Simulation summary

Within PET-OMat-S (machine-learned potential), BaAu₂ [P6/mmm, no. 191] is found to have an atomic volume of 29.4 Å3/atom. In experiments on it, the volume is 27.44 Å³/atom (diffraction).
Within PET-OMat-S (machine-learned potential), Nb2MoWPt2Al10 [Fmm2] (at 7.5 GPa) is found to have an atomic volume of 14.9 Å3/atom.
Within PBEsol, LaRuPbSi [P2₁/m, no. 11] (+1% axial strain in the [010] direction) is found to have an atomic volume of 22.0 Å3/atom.
Within r2SCAN, Cu₂SnBi [P3m1, no. 156] is found to have an atomic volume of 20.0 Å3/atom.